DFT results

Cu2MnSnS4 (space group Aem2) was studied in r²SCAN, where its volume per atom equals 20 A^3/atom.
Within Stillinger-Weber (force field), orthorhombic ordered CdSe₀.₂₅Te₀.₂₅S₀.₅ (space group Amm2) (under biaxial strain of -0.8% in the (100) plane) is found to have a volume per atom of 27 A^3/atom.
rhombohedral LaNa₃S₃ (space group R-3) was studied in r²SCAN, where its volume per atom equals 26 A^3/atom.
As measured, KNbO3 (P4mm) has a volume of 12.98 Å³/atom (diffraction). Within HSE06, rhombohedral KNbO₃ (space group R3m) is found to have a volume per atom of 13 A^3/atom.
In experiments on Ag (Fm-3m) at ambient pressure, the volume is 17.05 Å³/atom (293 K, diffraction). cubic Ag (space group Im-3m) (external pressure of 2.5 GPa) was studied in SCC-DFTB (tight binding), where its volume per atom equals 19 A^3/atom.
Measurements on YPb2 (Cmcm) find a volume of 27.77 Å³/atom (diffraction). Within r2SCAN+SOC, tetragonal YPb₂ (space group I4₁/amd) is found to have a volume per atom of 31 A^3/atom.
Within PBEsol, triclinic Ba₂Sr₂SnS₅ (space group P1) (P1 ordering, 56% unlike pairs) is found to have a volume per atom of 28 A^3/atom.
rhombohedral Hf₂V₂C₃N (space group R-3m) was studied in HSE06, where its volume per atom equals 10 A^3/atom.
Within HSE06, trigonal Pt₂Al₃ (space group P-3m1) (ε_[0001] = +1.2%, uniaxial) is found to have a volume per atom of 16 A^3/atom.
Within LDA, cubic ZrMnIrGe (space group F-43m) is found to have a volume per atom of 14 A^3/atom.
Within HSE06, BaCaP (space group P4/nmm) is found to have a volume per atom of 30 A^3/atom.
orthorhombic Ti₅CrMn₆ (space group Immm) (ε_[010] = -1.5%, uniaxial) was studied in MACE-MPA-0 (machine-learned potential), where its volume per atom equals 13 A^3/atom.
Within MACE-MPA-0 (machine-learned potential), orthorhombic Ti₆CrNi₅ (space group Cmmm) is found to have a volume per atom of 14 A^3/atom.
In the lab, unstrained BaIrIn2 (Cmcm) shows a volume of 25.71 Å³/atom (diffraction). Within SevenNet-0 (machine-learned potential), orthorhombic BaIrIn₂ (space group Cmcm) (under biaxial strain of -0.5% in the (001) plane) is found to have a volume per atom of 27 A^3/atom.
When unstrained YN (Fm-3m) is measured, the volume is 14.50 Å³/atom (diffraction). Within LDA, rocksalt YN (space group Fm-3m) (ε_[001] = +1.5%, uniaxial) is found to have a volume per atom of 14 A^3/atom.
tetragonal Ag₄Zn₅Al (space group P4/mmm) was studied in MACE-MPA-0 (machine-learned potential), where its volume per atom equals 16 A^3/atom.